[Stillinger-Weber (force field)] Cd2HgZnSe3S in #25, (001) in-plane biaxial strain of +2.4%: energy relative to the unstrained cell = 8.019 meV/atom, mean in-plane stress, positive in tension = 2.026 GPa
[HSE] tetragonal BaO2: theoretical smallest direct gap = 3.904 eV
[PBEsol+D3] trigonal BaSi2 in P-3m1, +0.75% biaxial strain in the (0001) plane: volume = 24.3 Å³ per atom [measured: unstrained BaSi2 (P-3m1): volume = 25.20 Å³/atom (diffraction)]
[SevenNet-l3i5 (machine-learned potential)] VNiSi in #74: bulk modulus = 237 GPa
[HSE] In2GaNSb2 in P3m1, +3% biaxial strain in the (11-20) plane: theoretical band gap = 0.00 eV
[MACE-MPA-0 (machine-learned potential)] ZrNbVN3 in P6322: formation energy = -1.03 eV per atom
[AM05] Ba3SnS4 in #25, P = 6 GPa: theoretical band gap = 0.95 eV
[PBE0] ordered Mg0.5Zn0.5O in #164, P = 20 GPa: theoretical smallest direct gap = 5.033 eV [measured: Mg0.5Zn0.5O (alloy, P63mc): band gap = 4.5 eV (film)]
[r²SCAN] K2GeSeTe in #11: static dielectric constant = 10.9
[HSE06+D3(BJ)] ScAlSb2S6 in #160: lowest optical phonon at the zone centre (negative if imaginary) = 25.87 cm⁻¹
[GGA-PBEsol] MnWF6 in #148 (remark: doubtful): volume = 15.6 Å³ per atom
[PET-OMat-S (machine-learned potential)] epsilon-Fe, (11-20) in-plane biaxial strain of -1.5%: lowest optical phonon at the zone centre (negative if imaginary) = 273.7 cm⁻¹